Simulation summary

| Crystal | Symmetry | System | Functional | Remark | Result | measured |
|---|---|---|---|---|---|---|
| CuAu-ordered copper gallium diselenide | - | - | r2SCAN+rVV10 | - | shear modulus G 31 GPa; modulus of elasticity in tension 82 GPa | - |
| InVO4 | Cmcm | - | r2SCAN+U | - | cell volume per atom 14 Å^3/atom | volume = 13.53 Å³/atom (diffraction) |
| Ni₄Cu₂GeSi | P4/mmm, tetragonal | - | r²SCAN | - | average surface energy γ_avg of the Wulff particle 1.61 J m-2; flatness of the equilibrium crystal shape 1.07; elongation of the crystal's equilibrium form 1; sphericity (Wulff construction) 0.91; E_form (5 nm NP) -0.084 eV/atom | - |
| (011)-oriented K₂Zn₃Te₄ surface | Ibam, orthorhombic | - | r2SCAN+rVV10 | - | surface energy per unit area 0.4 J m-2 | - |
| Cu2SnTeS2 | Cmc21 | (010) surface | r²SCAN | - | surface energy per unit area 0.3 J m-2 | - |
| BaCdAl₄O₈ | Imm2, orthorhombic | - | HSE06 | - | E_form -2.8 eV/atom | - |
| zinc phosphorus trisulfide | C2/m, monoclinic | - | r2SCAN+rVV10 | - | magnetization M 0.0 μ_B/atom | - |
| (11̄0)-oriented Nd₈Cr₇IrO₂₄ surface | P1̄, triclinic | - | r2SCAN+U | - | surface energy per unit area 1.7 J m-2 | - |
| Cu₄TiTe₄ | P4̄3m, cubic | - | r²SCAN | - | magnetization M 0.0 μ_B/atom | - |
| NaTl-type LiGa | - | - | r²SCAN | - | magnetization M 0.0 μ_B/atom | - |
| cubic tetranickel nitride | - | - | r²SCAN | the magnetic order is undecided | magnetization M 0.2 μ_B/atom | - |
| (102)-oriented Al₂GeS surface | I4̄2d, tetragonal | - | r2SCAN+rVV10 | - | surface energy per unit area 0.9 J m-2 | - |
| (112̄3)-oriented Zr₄O surface | R3̄, rhombohedral | - | PBEsol | - | surface energy per unit area 1.9 J m-2 | - |
| Hf2Ge | I4/mcm | - | r2SCAN+rVV10 | - | volumetric mass density 12.51 g/cc; energy relative to competing phases -57 meV/atom; cohesive energy 6.56 eV/atom; N(EF) 0.36 per eV per atom | - |
| HfTi2N | Cmmm | (021) surface | r²SCAN | - | surface energy per unit area 2.4 J m-2 | - |
| (010)-oriented Zr₂Se surface | Pnnm, orthorhombic | - | r²SCAN | - | work function 3.5 eV | - |
| Zn2ScSbO6 | R3 | - | r2SCAN+rVV10 | - | magnetization M 0.0 μ_B/atom | - |
| LiNb₃Cl₈ | Cmce, orthorhombic | - | r²SCAN | - | volumetric mass density 3.27 g/cc; energy relative to competing phases -2 meV/atom; cohesive energy 4.24 eV/atom | - |
| MnIn₇As₈S₃₂ | I4̄, tetragonal | - | r2SCAN+rVV10 | - | shear modulus G 12 GPa; modulus of elasticity in tension 30 GPa | - |
| InGeSe₃ | P3̄1m, trigonal | Hᵢ center | the study of a defect in DD-RSH-CAM (with r2SCAN+rVV10's lattice and size correction) | - | DD-RSH-CAM acceptor transition level of the defect relative to the valence band maximum 1.48 eV; min(ET − EV, EC − ET) for the deepest defect level in DD-RSH-CAM 0.17 eV; Hi donor transition level below the CBM, calculated with DD-RSH-CAM 0.17 eV; formation energy of interstitial H⁺ with the Fermi level at the valence band maximum (DD-RSH-CAM, H₂ gas reference) 0.23 eV | - |
| Lu₂AgAl₃ | R3̄m, rhombohedral | - | r²SCAN | - | E_form -0.5 eV/atom | - |
| Ag₂P₂O₇ | C2/m, monoclinic | - | r²SCAN | - | largest atomic magnetic moment 0.44 μB; net magnetization 0.00 T; energy gain of the FM state over the most stable alternative spin configuration -54 meV per magnetic atom | - |
| Be₂SeS | P4̄m2, tetragonal | - | r²SCAN | - | compression modulus 88 GPa | - |
| RbGeIO₆ | P312, trigonal | - | r²SCAN | - | compression modulus 62 GPa | - |
| KCuZnTe₂ | I4̄m2, tetragonal | - | r²SCAN | - | cell volume per atom 27 Å^3/atom | - |
| Ti5Pd | P4/mmm | - | r2SCAN+rVV10 | - | cell volume per atom 16 Å^3/atom | - |
| AgCrP₂Se₆ | C2, monoclinic | - | r2SCAN+rVV10 | - | cell volume per atom 23 Å^3/atom | - |
| Ti2Zn5Ge | Pbam | - | r²SCAN | - | cell volume per atom 15 Å^3/atom | - |
| Cu3PSe4 | Pmn21 | (010) surface | the study of adsorption in HSE06+D4 (starting from r2SCAN's structures) | at this coverage | H* adsorption energy ΔE_ads (hybrid DFT, HSE06+D4) 0.89 eV | - |
| FeCo₄Ga | C2/m, monoclinic | - | r²SCAN | - | compression modulus 181 GPa | - |
| CsCl-type RhBe | - | - | r²SCAN | - | volumetric mass density 8.80 g/cc; energy relative to competing phases -59 meV/atom; cohesive energy 5.25 eV/atom; N(EF) 0.62 per eV per atom | density = 9.036 g/cm³ (X-ray density) |
| Ta18CdGe11 | C2 | - | r²SCAN | - | cell volume per atom 17 Å^3/atom | - |